compound; symmetry; theory; ΔHf [eV per atom]; experiment
Ba2Au(PO4)2; #12; DFT (r2SCAN); -2.5; -
Ru34AlO2; #166; DFT (r2SCAN); -0.2; -
YAuF6; #67; DFT (r2SCAN); -2.8; -
LaAu3O6; Pmmn; DFT (r2SCAN); -1.1; -
Mn2Fe3; Cmme; DFT (r2SCAN); 0.1; -
Ag2ZnRuO4; #10; DFT (r2SCAN); -0.9; -
Ni3Pt2Cu3; #166; DFT (r2SCAN); -0.1; -
CaMnO3; #62; DFT (r2SCAN); -2.6; formation enthalpy -1238 kJ/mol (powder)